Simulation summary

Crystal & Symmetry & Method & Remark & Result & experimental value \\
\hline
Sr2RhO4 & I4_1/acd, #142 & r²SCAN & the magnetic order is undecided & largest atomic moment 0.52 μB; magnetisation 0.12 T; size of the spin polarisation at Fermi level 100 %; lead of parallel spins over the best other order 1 meV per magnetic atom & - \\
ZrCoSi & Pnma & r2SCAN+rVV10 & the magnetic order is undecided & largest atomic moment 0.81 μB; magnetisation 0.21 T; size of the spin polarisation at Fermi level 14 %; lead of parallel spins over the best other order 2 meV per magnetic atom & - \\
Ta7S12 & Pnnm, #58 & r2SCAN+rVV10 & the magnetic order is undecided & largest atomic moment 0.32 μB; magnetisation 0.00 T; size of the spin polarisation at Fermi level 0.00 %; lead of parallel spins over the best other order -2 meV per magnetic atom & - \\
Eu4H9 & I4/mmm & r²SCAN & - & largest atomic moment 6.53 μB; magnetisation 1.84 T; size of the spin polarisation at Fermi level 98 %; lead of parallel spins over the best other order 19 meV per magnetic atom & - \\
Ca2NiO3Br & P4/nmm, #129 & r2SCAN+U+rVV10 & the magnetic order is undecided & largest atomic moment 1.08 μB; magnetisation 0.11 T; size of the spin polarisation at Fermi level 100 %; lead of parallel spins over the best other order 0.0 meV per magnetic atom & - \\
Mn6Co5Ge & P3m1 & r²SCAN & - & largest atomic moment 3.31 μB; magnetisation 1.55 T; size of the spin polarisation at Fermi level 85 %; lead of parallel spins over the best other order -109 meV per magnetic atom & - \\
CuAl2-type FeSn2 & - & r²SCAN & - & largest atomic moment 2.51 μB; magnetisation 0.00 T; size of the spin polarisation at Fermi level 0.00 %; lead of parallel spins over the best other order -63 meV per magnetic atom & ordered moment = 1.7 μB (for Fe, 5 K, magnetic structure in MAGNDATA) \\
Nb2Fe3Al & P6_3/mmc, #194 & r²SCAN & - & largest atomic moment 2.29 μB; magnetisation 0.00 T; size of the spin polarisation at Fermi level 0.00 %; lead of parallel spins over the best other order -31 meV per magnetic atom & - \\
Y7Sc24NbO48 & R-3, #148 & r²SCAN & the magnetic order is undecided & largest atomic moment 0.91 μB; magnetisation 0.02 T; lead of parallel spins over the best other order 0.0 meV per magnetic atom & - \\
MnTa4C2S4 & P2/m, #10 & r2SCAN+rVV10 & - & largest atomic moment 4.11 μB; magnetisation 0.00 T; size of the spin polarisation at Fermi level 0.00 %; lead of parallel spins over the best other order -20 meV per magnetic atom & - \\
Sr3EuRhO6 & R-3c, #167 & r²SCAN & - & largest atomic moment 6.05 μB; magnetisation 0.00 T; lead of parallel spins over the best other order -3 meV per magnetic atom & - \\
CoIn24Si23O72 & P312, #149 & r²SCAN & the magnetic order is undecided & largest atomic moment 0.77 μB; magnetisation 0.01 T & - \\